Computed values

[DFT-PBE] ordered MgS0.5Se0.5 (space group P3m1, No. 156), under 1 GPa: change in volume = -1.909 %
[SCAN] Sc2GaN3 (space group Immm) (remark: doubtful: it includes the strain energy of another functional's geometry): formation energy = -1.48 eV per atom
[DFT-PBEsol] SnWTe4 (space group P2/m, No. 10): formation energy = 0.00 eV per atom
[r²SCAN+rVV10] ordered TiS1.5Se0.5, 2D sheet (remark: doubtful: the gap is so narrow that the bands may be crossed or inverted): calculated smallest direct gap = 0.134 eV
[DFT-PBEsol] K3Mo2OBr10 (space group I4/mmm, No. 139): formation energy = -1.27 eV per atom
[MACE-MPA-0 (machine-learned potential)] Zr2Ta3C5 (space group C2/m): lowest optical phonon at the zone centre (negative if imaginary) = 101.5 cm⁻¹
[DFT (LDA)] Li2TaOsO6 (space group R3, No. 146), (0001) plane strained biaxially by -1.2%: density of states within about 0.2 eV of the Fermi level = 0.524 states/eV per atom, spin polarisation near the Fermi level = 30.35 %, largest spin moment on one atom = 1.010 μB
[DFT-PBEsol] GeTi5C5Sn (space group Cm, No. 8): density of states within about 0.4 eV of the Fermi level = 0.365 states/eV per atom
[DFT-PBE] omeiite (OsAs2) (space group Pnnm, No. 58): volume = 17.5 Å³ per atom [observed: volume 16.82 Å³/atom (diffraction)]
[GFN1-xTB (tight binding)] NbSSe (space group P3m1): density of states within about 0.4 eV of the Fermi level = 1.057 states/eV per atom
[MACE-MPA-0 (machine-learned potential)] CoRhAl2 (space group Imm2, No. 44): shear modulus (Hill average) = 105.8 GPa, Young's modulus (Hill average) = 269.0 GPa, Poisson's ratio (Hill average) = 0.271, longitudinal speed of sound in a polycrystal = 6.898 km/s, transverse speed of sound in a polycrystal = 3.864 km/s, elastic Debye temperature = 549.6 K
[PET-OMAD-S (machine-learned potential)] Ta2ZrC3 (space group Immm, No. 71): formation energy = -0.82 eV per atom
[DFT (LDA)] MoO3-II (space group P21/m): energy relative to the Pnma structure = -0.11 meV/atom
[PET-OMAD-S+D3(BJ) (machine-learned potential)] In2PBr (space group R3m): volume = 29.9 Å³ per atom
[DFT-PBEsol] Sc3GaAs4 (space group P3m1), on the lattice of In3GaAs4: shear modulus (Hill average) = 9.03 GPa, Young's modulus (Hill average) = 25.71 GPa, elastic constant C11 = 70.05 GPa, elastic constant C12 = 43.99 GPa, elastic constant C13 = 52.51 GPa
[HSE03] TiSn3S7Se, 2D sheet: ionization potential = 6.96 eV
[DFT-PBEsol] AuAg2Sn3 (space group Fmm2, No. 42), [100] axis strained by -3%, remaining dimensions unchanged: mean distance to the nearest neighbour = 2.803 Å, shortest distance from Au to its first shell of neighbours = 2.845 Å, longest distance from Au to its first shell of neighbours = 2.904 Å
[HSE06@PBE] GeBi2Te4, 2D sheet, uniaxial strain of +1% in the sheet plane, transverse to the shortest primitive vector, no Poisson relaxation (remark: doubtful): electron affinity = 4.21 eV
[DFT-PBE] YRu2Si2 (space group I4/mmm): density of states within about 0.2 eV of the Fermi level = 0.504 states/eV per atom
[DFT (LDA)] In2PAs (space group P-4m2), +1% biaxial strain in the (100) plane: lowest optical phonon at the zone centre (negative if imaginary) = 60.58 cm⁻¹
[DFT-r2SCAN] ordered GeZr0.5Hf0.5O3 (space group Pmm2, No. 25): formation energy = -2.40 eV per atom
[DFT-PBEsol] CdNdPd (space group P-62m): formation energy = -0.63 eV per atom
[PW91] Sb2Sc5N7 (space group I-4m2, No. 119): volume = 16.1 Å³ per atom
[DFT-PBEsol] GeBiSbTe4 (space group R3m, No. 160), (0001) plane strained biaxially by +1%: strain normal to the (0001) plane = -1.045 %